Calculated properties

| compound | symmetry | system | theory | volume per atom [A^3/atom] | lab value |
|---|---|---|---|---|---|
| Cd<sub>2</sub>Ta<sub>2</sub>O<sub>7</sub> (cadmium pyrotantalate) | Fd-3m, cubic | (001) in-plane biaxial strain of -3% | DFT-PBEsol | 12.3 | unstrained Cd2Ta2O7 (Fd-3m): volume 12.71 Å³/atom (diffraction) |
| wurtzite indium(III) antimonide | - | +0.8% uniaxial strain parallel to [1-100] | SevenNet-0 (machine-learned potential) | 36.6 | unstrained InSb (F-43m): volume 34.12 Å³/atom (diffraction) |